PuAl4 (Imma): theory against experiment

Density
- expt.: 6.02 g/cm³ (UAl4 type, X-ray)
- expt.: 6.117 g/cm³ (X-ray density)
- calculated, r2SCAN: 6.22 g/cm³

Formation energy
- expt.: -180.8 kJ/mol, or -0.3747 eV/atom (formation enthalpy, solution calorimetry)
- calculated, r2SCAN: -0.322 eV/atom